Computed values

## monoclinic Mn2SiGe [P21, monoclinic]
PET-OMat-S (machine-learned potential) results
ΔH_f: -0.28 eV/atom

## rhombohedral CdFe6Si [R-3m, rhombohedral]
LDA results
remark: doubtful: it includes the strain energy of another functional's geometry
ΔH_f: 0.09 eV/atom

## monoclinic Nb2W9 [C2/m, monoclinic]
r2SCAN results
N(E) within ~0.4 eV of E_F: 0.379 states/eV per atom

## tetragonal Al2CuAgS4 [I-42m, tetragonal], at 10 GPa
r2SCAN results
calculated smallest direct gap: 2.329 eV

## Mn3FePb2F12 [C2]
r2SCAN+rVV10 results
atomic volume: 15.1 Å^3/atom

## WC-type NbN, at 1.5 GPa
vdW-DF2 results
atomic volume: 11.6 Å^3/atom
lab value: NbN (P-6m2) at ambient pressure: volume 10.44 Å³/atom (diffraction)

## orthorhombic Zn3N2 [Fmmm, orthorhombic], -2.4% uniaxial strain along [001]
PBEsol results
remark: doubtful: it relaxed to a cell whose proportions differ from the given one's by over 8%
N(E) within ~0.2 eV of E_F: 0.076 states/eV per atom
energy relative to the unstrained structure: 5.993 meV/atom
uniaxial stress (+ tensile, − compressive): -7.087 GPa

## CH6F6N3As [R-3m]
rVV10 results
remark: doubtful
reciprocal of the direction-averaged inverse hole effective mass: 5.917 m0

## double perovskite La2MgGeO6
vdW-DF-cx results
remark: doubtful: it includes the strain energy of another functional's geometry
ΔH_f: -3.04 eV/atom

## Mg4TeSeS10 [P-1]
M11-L results
calculated bandgap: 0.00 eV

## orthorhombic RuTiSi [Pnma, orthorhombic], -4.5% biaxial strain in the (001) plane
PBEsol results
atomic volume: 13.6 Å^3/atom
lab value: unstrained RuTiSi (Ima2): volume 14.16 Å³/atom (diffraction)

## hexagonal Co5Ca [P6/mmm, hexagonal]
PBEsol results
N(E) within ~0.2 eV of E_F: 1.512 states/eV per atom
spin polarization near the Fermi level: -82.13 %
maximum local spin moment: 1.642 μB